Calculated properties

Compound & Space group & Method & Remark & Volume [Å³ per atom] & observed \\
\hline
AlO(OH) & Pmn21 & DFT-PBE & - & 7 & volume 7.05 Å³/atom (diffraction) \\
spinel CuRh$_2$S$_4$ & Fd$\bar{3}$m, cubic & r²SCAN+D3 & - & 17 & volume 16.76 Å³/atom (diffraction) \\
K$_2$Mn(SO$_4$)$_2$·2H$_2$O & P$\bar{1}$, triclinic & optB88-vdW & - & 12 & volume 11.94 Å³/atom (diffraction) \\
rocksalt ytterbium monosulfide & Fm$\bar{3}$m, cubic & DFT-HSE06 & - & 23 & volume 22.87 Å³/atom (diffraction) \\
CoP & Pnma & HSEsol & - & 11 & volume 11.66 Å³/atom (diffraction) \\
rutile manganese difluoride & P4$_2$/mnm, tetragonal & PBEsol, at 300 K with vibrations, on the crystal relaxed again in that & - & 13 & volume 13.10 Å³/atom (diffraction) \\
CrB-type niobium monoboride & Cmcm, orthorhombic & BEEF-vdW & - & 11 & volume 11.39 Å³/atom (diffraction) \\
orthorhombic LaInO3 & Pnma & RPBE & - & 15 & volume 13.97 Å³/atom (295 K, diffraction) \\
C40 chromium disilicide & - & r²SCAN+D3 & - & 11 & volume 12.02 Å³/atom (diffraction) \\
KPb$_2$Cl$_5$ (potassium lead chloride) & P2$_1$/c, monoclinic & r²SCAN+rVV10 & it relaxed far from the starting structure & 27 & volume 27.44 Å³/atom (diffraction) \\
cubic double perovskite barium zinc tungstate & - & BEEF-vdW & - & 14 & volume 13.37 Å³/atom (diffraction) \\
Heusler Ru2MnGa & Fm-3m & DFT (LDA) & - & 13 & - \\
hcp thallium metal & - & r²SCAN0 & - & 30 & volume 28.57 Å³/atom (297 K, diffraction) \\
α-sodium trioxovanadate(V) & C2/c, monoclinic & rev-vdW-DF2 & - & 14 & NaVO3 (Cc): volume 13.74 Å³/atom (diffraction) \\
CsCl-type YAu & - & PBE0 & - & 23 & volume 22.54 Å³/atom (diffraction) \\
spinel iron orthogermanate & - & HSE06+D3 & D3 may have made this false & 10 & volume 10.63 Å³/atom (diffraction) \\
CsTa₃O₁₂Se₂ & P3̄m1 & HSEsol & - & 16 & volume 15.47 Å³/atom (293 K, diffraction) \\
ThS (thorium monosulfide) & Fm$\bar{3}$m, cubic & SCAN & - & 23 & volume 22.80 Å³/atom (diffraction) \\
Mn7SiO12 & I41/acd & r²SCAN+U & - & 11 & volume 10.19 Å³/atom (diffraction) \\
Ca3Cr2Si3O12 & Ia-3d & PBE+D3 & - & 11 & volume 10.79 Å³/atom (diffraction) \\
AlSb & F-43m & DFT-PBE & - & 30 & volume 28.86 Å³/atom (diffraction) \\
CsSbSe2 & P21/c & DFT (LDA) & - & 33 & volume 35.65 Å³/atom (diffraction) \\
covellite CuS & P63/mmc & revTPSS & - & 17 & volume 16.97 Å³/atom (diffraction) \\
hcp Ru & P63/mmc & BLYP & - & 14 & volume 13.55 Å³/atom (diffraction) \\
titanium nickel oxide Ti$_4$Ni$_2$O & Fd$\bar{3}$m, cubic & revPBE & - & 13 & volume 12.98 Å³/atom (diffraction) \\
tetradymite-type Sb2Te2Se & R-3m & OFR2 & - & 31 & volume 30.32 Å³/atom (302 K, diffraction) \\
Rh2TiSn & I4/mmm & DFT-r2SCAN & - & 16 & - \\
TiBe12 & I4/mmm & BEEF-vdW & - & 9 & - \\
C15 NbCo2 & Fd-3m & revPBE & - & 13 & volume 12.95 Å³/atom (diffraction) \\
Bi3(TeO6)(BO3) & P63 & optB86b-vdW & - & 14 & volume 13.97 Å³/atom (293 K, diffraction) \\
AgBiP$_2$S$_6$ & P$\bar{1}$, triclinic & revPBE & it relaxed far from the starting structure & 33 & volume 21.67 Å³/atom (293 K, diffraction) \\
MgCr2O4 & Cmcm & PBE+U & - & 10 & MgCr2O4 (Fd-3m): volume 10.32 Å³/atom (293 K, diffraction) \\